ordered K0.5Na0.5SrCl3 (R3), (10-10) in-plane biaxial strain of -1.6% | HSE | V/N: 31.2 Å^3/atom
CdGdCsSe3 (Cmcm) | r²SCAN | V/N: 32.5 Å^3/atom [measured: volume = 31.48 Å³/atom (153 K, diffraction)]